Simulation summary

We ran r²SCAN+rVV10 on RaPbO$_{3}$ in #221 and found that its formation energy is -1.93 eV/atom.
We ran r2SCAN on Sc$_{3}$ZrNbSnB$_{8}$Bi in #156 and found that its formation energy is -0.79 eV/atom.
When CdZnBe$_{3}$S$_{5}$ in #4 is calculated with HSEsol, the formation energy is -1.05 eV/atom.
We ran r2SCAN on ThGa$_{4}$ in #191 and found that its formation energy is -0.39 eV/atom.
We ran PBEsol on Ge$_{3}$Nb$_{14}$N$_{12}$ in #187 and found that its formation energy is -1.10 eV/atom.
We ran r²SCAN+rVV10 on TlAlHf$_{2}$O$_{7}$ in #63 and found that its formation energy is -2.98 eV/atom.
When BaSrSb$_{2}$O$_{6}$ in #146 is calculated with r2SCAN, the formation energy is -2.18 eV/atom.
When Ti$_{4}$Ru$_{7}$As$_{6}$ in #229 is calculated with r2SCAN, the formation energy is -0.58 eV/atom.
When Rb4La4HfOsTa6O28 in Cm is calculated with r²SCANh, the formation energy is -3.06 eV/atom.
When TaNb4S4 in I4/m is calculated with r2SCAN, the formation energy is -0.99 eV/atom.
When RbAg$_{2}$Se$_{2}$ in #139 is calculated with r2SCAN, the formation energy is -0.54 eV/atom.
We ran r2SCAN on BiAsO3 in P21/c and found that its formation energy is -1.34 eV/atom.
Measurements on BiF3 (phase not stated) find a formation enthalpy of -887 kJ/mol (298 K). We ran r²SCAN+D4 on BiF$_{3}$ (bismuth fluoride) in #194 and found that its formation energy is -2.38 eV/atom.
When Co$_{8}$UO$_{4}$(SO$_{4}$)$_{7}$ in #35 is calculated with r²SCAN+U, the formation energy is -1.63 eV/atom.
When TiAl$_{2}$Ge in #139 is calculated with LDA, the formation energy is -0.42 eV/atom.
We ran r2SCAN on ZrGeSi in I41/amd and found that its formation energy is -0.64 eV/atom.
When Ni$_{5}$PtZn$_{2}$ in #139 is calculated with BEEF-vdW, the formation energy is -0.16 eV/atom.
When Cu$_{7}$GaAl$_{6}$O$_{14}$ in #176 is calculated with r2SCAN, the formation energy is -2.17 eV/atom.
We ran r²SCAN+rVV10 on V$_{2}$Mo$_{2}$O$_{11}$ in #12 and found that its formation energy is -2.25 eV/atom.
When LaBi$_{5}$S$_{8}$ in #6 is calculated with r²SCAN+rVV10, the formation energy is -0.65 eV/atom.
When Sr$_{4}$SiP$_{4}$ in #218 is calculated with r²SCAN+rVV10, the formation energy is -1.23 eV/atom.
Experiment gives Al2S3 (P61) a formation enthalpy of -724 kJ/mol (single crystal, 298 K). When Al$_{2}$S$_{3}$ (aluminium sulphide) in #150 is calculated with vdW-DF3-opt2, the formation energy is -1.12 eV/atom.
We ran r2SCAN on RbNaCa2Re2O10 in P4/nmm, #129 and found that its formation energy is -2.33 eV/atom.
When Sc$_{2}$OsSi$_{2}$ in #127 is calculated with r2SCAN, the formation energy is -0.86 eV/atom.
In the lab, CoGa3 (P42/mnm) shows a formation enthalpy of -118 kJ/mol (give or take 0.023, by high-temperature direct synthesis calorimetry). When CoGa$_{3}$ in #65 is calculated with r2SCAN, the formation energy is -0.15 eV/atom.
We ran r2SCAN on Bi$_{2}$Ni$_{2}$Co$_{6}$Sn$_{11}$Te$_{11}$ in #2 and found that its formation energy is -0.18 eV/atom.
When TiV$_{4}$MoO$_{9}$ in #2 is calculated with HSE06, the formation energy is -2.65 eV/atom.
When UNF$_{3}$ in #19 (NM calculation) is calculated with r²SCAN+rVV10, the formation energy is -2.89 eV/atom.
When Zr3GeN in Cmcm is calculated with r2SCAN, the formation energy is -1.30 eV/atom.
We ran r²SCANh on Na9Ag3BiNb3O16 in R3m and found that its formation energy is -1.91 eV/atom.
When Nb$_{10}$O$_{23}$ in #12 is calculated with r2SCAN, the formation energy is -2.85 eV/atom.
We ran r2SCAN on CoZn in #123 and found that its formation energy is 0.01 eV/atom.